{"formula": "Y8CP3S4", "sg": "R-3m", "case": "neutral Y vacancy (next to 3 P and 3 S), 32-atom cell", "xc": "r2SCAN meta-GGA", "mean outward shift of the defect site's first shell of neighbours [Å]": 0.019, "largest shift of a host atom [Å]": 0.057}
{"formula": "tetragonal Pb7SnS8", "sg": "P4/mmm, no. 123", "xc": "PBEsol0", "computed widest gap near the Fermi level [eV]": 0.690, "computed gap between filled and empty levels [eV]": 0.690}
{"formula": "monoclinic AgCdGaTe2Se", "sg": "Cc, no. 9", "xc": "DFT (PBEsol)", "volume [Å³/atom]": 29.3}
{"formula": "monoclinic Cu2HfS3(010) slab", "sg": "P21/m, no. 11", "case": "thickness t = 3.6 Å", "xc": "HSE06 hybrid DFT", "computed band gap [eV]": 2.25}
{"formula": "hexagonal ScPdSi", "sg": "P-6m2, no. 187", "expt.": "ScPdSi (Pnma): band gap = 0 eV (a metal, no gap)", "xc": "r2SCAN+SOC", "computed band gap [eV]": 0.00}
{"formula": "trigonal ZrVAt6", "sg": "P-31m, no. 162", "case": "neutral point defect Zr_i, supercell of 24 atoms", "xc": "r2SCAN+D3(BJ)", "largest shift of a host atom [Å]": 0.196}
{"formula": "Sr2Ag2Ga", "sg": "C2/c", "case": "(100) surface, 15.0 Å film", "xc": "DFT (PBEsol)", "surface energy [J/m2]": 0.62}
{"formula": "Ta4SiSe8", "sg": "F-43m", "case": "Sb substituting for Si, 1 in 4", "xc": "optB88-vdW", "remark": "doubtful: it includes the strain energy of another functional's geometry", "substitution energy [eV]": 0.05}
{"formula": "Mg2Ag5Cu", "sg": "Pbam", "case": "neutral Mg vacancy, 32-atom cell", "xc": "r2SCAN meta-GGA", "mean outward shift of the defect site's first shell of neighbours [Å]": -0.047, "largest shift of a host atom [Å]": 0.231}
{"formula": "orthorhombic NaAuO2(100) slab", "sg": "Cmcm, no. 63", "case": "thickness t = 5.4 Å", "xc": "HISS", "computed smallest direct gap [eV]": 3.702}
{"formula": "trigonal InGa2N2As(11-20) slab", "sg": "P3m1, no. 156", "case": "thickness t = 5.3 Å", "xc": "HSE06 hybrid DFT", "remark": "doubtful: it includes the strain energy of another functional's geometry", "surface energy [J/m2]": 0.73}
{"formula": "monoclinic HfSn2S6", "sg": "C2/m, no. 12", "xc": "r2SCAN0", "median energy of the optical transitions [eV]": 7.446}
{"formula": "antifluorite Mg2Ge", "sg": "Fm-3m", "case": "(110) surface, 9.0 Å film", "xc": "r2SCAN meta-GGA", "electron affinity [eV]": 3.32}
{"formula": "TiAgCuAl9", "sg": "P4mm", "case": "Sn substituting for Al (next to 8 Al, 2 Cu and 2 Ti), 1 in 36", "xc": "AM05", "density of states within about 0.4 eV of the Fermi level [states/eV per atom]": 0.382}
{"formula": "monoclinic La2Zn2In3", "sg": "P21/m, no. 11", "case": "point defect Al_Zn, substitution level 1/8", "xc": "r2SCAN+D4", "remark": "doubtful: the average over energy may be far from the value at the Fermi level itself, and can even change the other way", "density of states within about 0.4 eV of the Fermi level [states/eV per atom]": 0.379}
{"formula": "trigonal YAuIn", "sg": "P31m, no. 157", "case": "neutral point defect In_Y, 27-atom host supercell, chemical potentials taken from the elemental phases", "xc": "DFT-LDA", "remark": "doubtful: it includes the strain energy of another functional's geometry", "formation energy [eV]": 2.09}